Computed values

Compound & Space group & System & Functional & Result & lab value \\
\hline
Cu2ZnSnS4 & P-42m & - & PBEsol & wavenumber of the lowest-lying optical phonon at the Brillouin zone centre (negative if imaginary) 68.71 1/cm; orientation-averaged phonon thermal conductivity at room temperature 13.24 W m-1 K-1; κ$_{lat}$ ⊥ c at room temperature 13.56 W m-1 K-1; κ$_L$,c(300 K) 12.60 W m-1 K-1; directionally averaged lattice thermal conductivity at room temperature without isotope scattering 13.55 W m-1 K-1 & Cu2ZnSnS4 (I-4): thermal conductivity 4.72 W/(m K) (300 K), thermal conductivity 5.1 W/(m K) (single crystal, 295 K, 3-omega method) \\
Pb$_5$Se$_4$Te & No. 12 & +0.75% uniaxial strain parallel to [001] & PBEsol & wavenumber of the lowest-lying optical phonon at the Brillouin zone centre (negative if imaginary) 37.13 1/cm & - \\
AgSTl & No. 187 & - & LDA & wavenumber of the lowest-lying optical phonon at the Brillouin zone centre (negative if imaginary) 51.93 1/cm & - \\
Cd$_2$Mg$_2$SSe$_3$ & No. 156 & - & PBEsol & wavenumber of the lowest-lying optical phonon at the Brillouin zone centre (negative if imaginary) 30.90 1/cm & - \\